1. GeSi3O8 (C2): PET-OMAD-S (machine-learned potential) volume 14.7 Å³ per atom
2. Mo4SSe4Te3 (P3m1), +3% biaxial strain parallel to (0001): r2SCAN+rVV10 volume 23.1 Å³ per atom
3. GeSSe (P3m1): r2SCAN+rVV10 volume 21.3 Å³ per atom
4. beta-manganese(IV) oxide, -1.5% biaxial strain parallel to (100): DFT-PBEsol volume 9.1 Å³ per atom [experiment: unstrained MnO2 (P42/mnm): volume 9.24 Å³/atom (diffraction)]